With PBE, we obtain for zinc-blende InSb (space group F-43m) (remark: doubtful: the k-mesh, or the interpolation on it, may be too coarse) a shear modulus (Hill average) of 16.62 GPa, a Young's modulus (Hill average) of 43.32 GPa, an elastic constant C11 of 51.88 GPa, an elastic constant C12 of 29.11 GPa, an elastic constant C44 of 21.41 GPa and a Poisson's ratio (Hill average) of 0.303. When it is measured, the shear modulus is 22.1 GPa (isotropic average of measured elastic constants), the Young's modulus is 61.9 GPa (zincblende, isotropic polycrystal average), the C11 is 67.2 GPa (single crystal, 298 K, adiabatic), the C12 is 36.7 GPa (ZnS type, single crystal, adiabatic), the C44 is 31 GPa and the Poisson's ratio is 0.298 (isotropic average of measured elastic constants).

Calculations on ordered Al₀.₅In₀.₂₅Ga₀.₂₅Te₀.₂₅Se₀.₇₅ (space group Cm, no. 8) with PET-OMAD-S+D3(BJ) (machine-learned potential) yield a shear modulus (Hill average) of 18.72 GPa, a Young's modulus (Hill average) of 47.58 GPa, a highest zone-centre vibration of the computed cell of 373.8 cm⁻¹ and an energy of mixing from In3GaTeSe3 and Al3GaTeSe3 in the Cm structure of -8.627 meV/atom.